Calculated properties

DFT (PBEsol) predicts that Ga substituting for Ge in Ru2GeSi (P4/mmm) (1 in 8) has a D(E) averaged from about 0.4 eV below to about 0.4 eV above E_F of 0.195 states/eV per atom. DFT (PBE) gives the (100) surface of Co2HfSi2 (I4/mmm) (3.7 Å film) an E_surf of 2.42 J/m². DFT (r2SCAN) predicts that a neutral In-on-Zn antisite in ZnIn2Se4 (I-4) (under -1% of biaxial strain in the (001) plane, 35-atom cell, from the pure elements) (remark: doubtful: it includes the strain energy of another functional's geometry) has a formation enthalpy of 1.44 eV. PET-OMat-S+D3(BJ) (machine-learned potential) gives zinc-blende GaP a V/N of 20.2 Å^3/atom. Experiment gives it a volume of 20.24 Å³/atom (diffraction). DFT (r2SCAN) predicts that Co at the vanadium position in Ti2VN3 (I4/mmm) (site fraction 1/5) has a D(E) averaged from about 0.4 eV below to about 0.4 eV above E_F of 0.547 states/eV per atom. DFT (PBEsol) predicts that the (001) face of ST12 Ge (hydrogen-terminated film, 9.0 Å thick) has an IP of 5.10 eV. DFT (r2SCAN) predicts that beta-quartz GeO2 (P6222) has a V/N of 16.4 Å^3/atom. Experiment gives GeO2 (P42/mnm) a volume of 9.22 Å³/atom (diffraction). ADP (force field) gives the (0001) face of ω-Zr (slab thickness = 11.4 Å) an E_surf of 1.28 J/m². In experiments on Zr (α (hcp), P63/mmc), the mean surface energy is 1.9 J/m². PET-OMat-S (machine-learned potential) predicts that GaAl2PAs2 (P3m1) has a heat of formation of -0.47 eV/atom. TASK predicts that a neutral H-site vacancy in Sr2H2ClBr (P4mm) (24-atom supercell) has a net spin magnetic moment per cell of 1 Bohr magnetons and a largest local magnetic moment (spin contribution) of 0.039 Bohr magnetons. MACE-MPA-0 (machine-learned potential) predicts that a neutral Mo-site vacancy (next to 6 Se) in a sheet of ordered MoSe1.75S0.25 (36-atom cell, μ_i = μ_i(pure element)) has a formation enthalpy of 3.79 eV. PBEsol+U gives ordered Hf0.25Zr0.75O2 (C222) a theoretical energy band gap of 3.88 eV. MACE-MPA-0 (machine-learned potential) gives ordered W0.5Mo0.5TeO6 (P4/mmm) (remark: doubtful: the cell and its end members may not have kept one structure) a ΔE_mix vs. P4/mmm W3MoO12 and P4/mmm Te3MoO12 of -32.58 meV per atom. DFT (PBE) gives the (100) surface of LiInO2 (I41/amd) (8.7 Å film) (remark: doubtful: it includes the strain energy of another functional's geometry) an E_surf of 0.62 J/m². PBE0+D3(BJ) predicts that a neutral Zn-on-Hg antisite defect (site 2 of 2) in ordered Cd0.25Hg0.5Zn0.25Te (I-4) (32-atom supercell) has a theoretical widest gap in the density of states around E_F of 1.601 eV and a theoretical E_gap (HOMO-LUMO) of 1.601 eV. DFT (r2SCAN) gives a (110)-oriented film of ZrSnS4 (~8 Å thick ({100} of the parent cubic lattice), outermost S replaced by Te) a theoretical energy band gap of 0.50 eV. r2SCAN+D3(BJ) predicts that a neutral Ga-site vacancy (site 1 of 8) in a sheet of ordered GaSe0.625S0.375 (32-atom supercell) (remark: doubtful) has a net spin magnetic moment per cell of 0.333 Bohr magnetons and a largest local magnetic moment (spin contribution) of 0.070 Bohr magnetons. DFT-LDA gives ordered Al0.75Ga0.25N (P63mc) (remark: doubtful: it includes the strain energy of another functional's geometry) a ΔE_mix vs. P63mc GaN and P63mc AlN of 2.339 meV per atom. DFT (PBE) gives the (110) face of zinc-blende CdSe (F-43m) (slab thickness = 12.9 Å) an IP of 5.60 eV. Measurements on CdSe (phase not stated) find an ionisation energy of 6.62 eV (single crystal, (110) face, 1x1 surface). SevenNet-0 (machine-learned potential) predicts that a neutral Ti-site vacancy (14-fold site) in ordered Zr0.25Ti0.75Si2 (C222) (36-atom cell, μ_i = μ_i(pure element)) has a formation enthalpy of 2.96 eV. DFT (PBEsol) predicts that Cd at the In position in φ-AgIn2 (I4/mcm) (6.25% Cd-doped) has a D(E) averaged from about 0.4 eV below to about 0.4 eV above E_F of 0.364 states/eV per atom. revTPSS predicts that the (100) surface of PbGeSSe (Pmn21) (4.1 Å film) has a theoretical direct gap E_g,dir of 1.465 eV. mBJ predicts that ordered Sn0.75Si0.25O2 (R-3) has a theoretical widest gap in the density of states around E_F of 2.922 eV and a theoretical E_gap (HOMO-LUMO) of 2.922 eV. HSE06@PBE predicts that GaAlSb2 (Pmc21) has a theoretical direct gap E_g,dir of 1.044 eV.